PBEsol gives ordered Ge₀.₂₅Si₀.₇₅ in Cmcm, No. 63 a lattice parameter along the a axis of 7.758 angstrom, a unit-cell edge length b of 10.96 angstrom and a unit-cell edge length c of 3.885 angstrom.
PBE+D3(BJ) gives TiHfS₃Se in P3m1, No. 156 a lattice parameter along the a axis of 3.519 angstrom and a unit-cell edge length c of 11.44 angstrom.
When Bi2Se3 (R-3m) is measured, a = 4.136, c = 28.615 Å (rhombohedral tetradymite-type, hexagonal setting). PBE+D3(BJ) gives rhombohedral Bi₂Se₃ a lattice parameter along the a axis of 4.144 angstrom and a unit-cell edge length c of 28.42 angstrom.
In experiments on Ir (Fm-3m), a = 3.831 Å (fcc, 293 K). PBEsol predicts that face-centered cubic Ir has a lattice parameter along the a axis of 3.833 angstrom.
LDA gives aluminum at the nickel position in NiPd in R3̄m, No. 166 (with 6.25% aluminum) a lattice parameter along the a axis of 2.637 angstrom, a unit-cell edge length c of 12.39 angstrom, an average bond length at the dopant site (12 nearest neighbors) of 2.625 angstrom and a change in cell volume per atom of 0.552 %.
Experimentally, SnSe (Fm-3m) has a = 6.02 Å (cF8). Experimentally, SnSe (Pnma) has a density of 6.179 g/cm³. r2SCAN gives rock-salt SnSe a lattice parameter along the a axis of 6.009 angstrom, a mass density of 6.052 g/cc, an average nearest-neighbor distance ⟨dNN⟩ of 3.004 angstrom and an average bond length from Sn to its 6 closest atoms of 3.004 angstrom.
PBEsol gives tantalum at the titanium position (site 2 of 2) in Ti₂FeCuO₆ in R3, No. 146 (1-in-8 replacement) a lattice parameter along the a axis of 5.065 angstrom, a unit-cell edge length c of 13.89 angstrom, an average bond length at the dopant site (6 nearest neighbors) of 1.992 angstrom and a change in cell volume per atom of 1.545 %.
LDA gives ordered Hg₀.₅Zn₀.₅F₂ in Cmmm, No. 65 a lattice parameter along the a axis of 6.975 angstrom, a unit-cell edge length b of 7.067 angstrom, a unit-cell edge length c of 3.267 angstrom, a mass density of 7.052 g/cc, an average nearest-neighbor distance ⟨dNN⟩ of 2.030 angstrom and a minimum interatomic distance of 1.943 angstrom.
PBE+D3(BJ) gives silicon at the antimony position in Bi₂SnSb₂Te₇ in P3̄m1, No. 164 (with 16.7% silicon) a lattice parameter along the a axis of 4.317 angstrom, a unit-cell edge length c of 23.51 angstrom, an average bond length at the dopant site (6 nearest neighbors) of 2.917 angstrom and a change in cell volume per atom of -1.935 %.
PBE+D3(BJ) gives ScSbSe₂Te in R3m, No. 160 a lattice parameter along the a axis of 3.978 angstrom and a unit-cell edge length c of 57.67 angstrom.
PBEsol predicts that TiNF in I4₁md, No. 109 has a lattice parameter along the a axis of 3.853 angstrom and a unit-cell edge length c of 9.899 angstrom.
PBE predicts that CrAl3O6 in R3 has a lattice parameter along the a axis of 4.867 angstrom and a unit-cell edge length c of 13.25 angstrom.
PBE predicts that sulfur at the chlorine position (site 2 of 2) in ordered LiCl₀.₇₅Br₀.₂₅ in Cmmm, No. 65 (1-in-12 replacement) has a lattice parameter along the a axis of 7.300 angstrom, a unit-cell edge length b of 10.51 angstrom, a unit-cell edge length c of 3.763 angstrom, an average bond length at the dopant site (6 nearest neighbors) of 2.568 angstrom and a change in cell volume per atom of 0.290 %.
r2SCAN predicts that Sc₂AsPO₈ in I4̄m2, No. 119 has a lattice parameter along the a axis of 6.679 angstrom and a unit-cell edge length c of 5.969 angstrom.
PBE+D3(BJ) predicts that arsenic at the selenium position (site 3 of 3) in ZrHf₂S₃Se₃ in P3m1, No. 156 (1-in-12 replacement) has a lattice parameter along the a axis of 3.661 angstrom, a unit-cell edge length c of 17.64 angstrom, an average bond length at the dopant site (3 nearest neighbors) of 2.703 angstrom and a change in cell volume per atom of -1.034 %.
PBE gives manganese at the zinc position in Zn₂Cu₅ in R3̄m, No. 166 (with 12.5% manganese) a lattice parameter along the a axis of 2.625 angstrom, a unit-cell edge length c of 44.24 angstrom, an average bond length at the dopant site (12 nearest neighbors) of 2.622 angstrom and a change in cell volume per atom of -0.144 %.
rev-vdW-DF2 predicts that SiC in P-6m2 has a lattice parameter along the a axis of 3.097 angstrom and a unit-cell edge length c of 6.643 angstrom.
PBE gives nitrogen at the oxygen position (4-fold site) in SnZn₂GeO₆ in R3, No. 146 (1-in-24 replacement) a lattice parameter along the a axis of 5.220 angstrom, a unit-cell edge length c of 13.79 angstrom, an average bond length at the dopant site (4 nearest neighbors) of 2.121 angstrom and a change in cell volume per atom of 0.440 %.
PBE predicts that gallium at the iron position (site 1 of 2) in Pt₂Co₅Fe₃ in P4/mmm, No. 123 (with 16.7% gallium) has a lattice parameter along the a axis of 2.793 angstrom, a unit-cell edge length c of 15.82 angstrom, an average bond length at the dopant site (8 nearest neighbors) of 2.473 angstrom and a change in cell volume per atom of 0.265 %.
In the lab, HfS2 (P-3m1) shows a density of 6.03 g/cm³. PBE+D3(BJ) predicts that HfS₂ in C2/m, No. 12 has a lattice parameter along the a axis of 6.242 angstrom, a unit-cell edge length b of 3.607 angstrom, a unit-cell edge length c of 5.746 angstrom, a mass density of 6.228 g/cc, an average nearest-neighbor distance ⟨dNN⟩ of 2.541 angstrom and an average bond length from S to its 3 closest atoms of 2.541 angstrom.
PBEsol predicts that nitrogen at the oxygen position in rutile TiO₂ in P4₂/mnm, No. 136 (1-in-16 replacement) has a lattice parameter along the a axis of 4.602 angstrom, a unit-cell edge length c of 2.950 angstrom, an average bond length at the dopant site (3 nearest neighbors) of 1.989 angstrom and a change in cell volume per atom of 0.684 %.
PBE+D3(BJ) gives ordered SnSe₀.₅S₁.₅ in P3̄m1, No. 164 a lattice parameter along the a axis of 7.421 angstrom, a unit-cell edge length c of 5.874 angstrom, a mass density of 4.891 g/cc, an average nearest-neighbor distance ⟨dNN⟩ of 2.612 angstrom and a mean interlayer distance of 5.874 angstrom.
As measured, ZrAs (P63/mmc) has a = 3.804, c = 12.867 Å (α, TiAs type, 298 K). PBEsol gives TiP-type ZrAs a lattice parameter along the a axis of 3.785 angstrom, a unit-cell edge length c of 12.84 angstrom, a mass density of 6.926 g/cc, an average nearest-neighbor distance ⟨dNN⟩ of 2.680 angstrom and a minimum interatomic distance of 2.648 angstrom.
PBEsol predicts that cubic AlF₃ has a lattice parameter along the a axis of 3.608 angstrom.
PBE gives CrHf₂N₃ in P3̄m1, No. 164 a lattice parameter along the a axis of 3.169 angstrom and a unit-cell edge length c of 7.395 angstrom.
PBEsol gives ordered Mg₀.₂₅Zn₀.₇₅S in P3m1, No. 156 a lattice parameter along the a axis of 3.833 angstrom and a unit-cell edge length c of 12.60 angstrom.
PBE predicts that ordered In₁.₅Ga₀.₅S₃ in R3, No. 146 has a lattice parameter along the a axis of 6.552 angstrom, a unit-cell edge length c of 17.61 angstrom, a mass density of 4.616 g/cc, an average nearest-neighbor distance ⟨dNN⟩ of 2.525 angstrom and an average bond length from S to its 4 closest atoms of 2.623 angstrom.
PBEsol gives fluorine at the oxygen position (site 1 of 4) in TiMg₄SiO₈ in P3m1, No. 156 (with 4.17% fluorine) a lattice parameter along the a axis of 5.973 angstrom, a unit-cell edge length c of 4.957 angstrom, an average bond length at the dopant site (4 nearest neighbors) of 2.013 angstrom and a change in cell volume per atom of 0.501 %.
PBEsol predicts that ordered Ge₀.₀₆₂₅Si₀.₉₃₇₅ in Amm2, No. 38 has a lattice parameter along the a axis of 3.861 angstrom, a unit-cell edge length b of 7.722 angstrom and a unit-cell edge length c of 21.77 angstrom.
Experimentally, SnAg2Li (Fm-3m) has a = 6.592 Å (293 K, diffraction). PBEsol predicts that Heusler SnAg₂Li has a lattice parameter along the a axis of 6.548 angstrom, a mass density of 8.077 g/cc, an average nearest-neighbor distance ⟨dNN⟩ of 2.835 angstrom and a minimum interatomic distance of 2.835 angstrom.
PBEsol gives InGaAl2O6 in R3 a lattice parameter along the a axis of 5.022 angstrom and a unit-cell edge length c of 13.34 angstrom.
In the lab, CdS (P63mc) shows a = 5.83 Å. PBEsol predicts that wurtzite CdS in P6₃mc, No. 186 has a lattice parameter along the a axis of 4.129 angstrom and a unit-cell edge length c of 6.720 angstrom.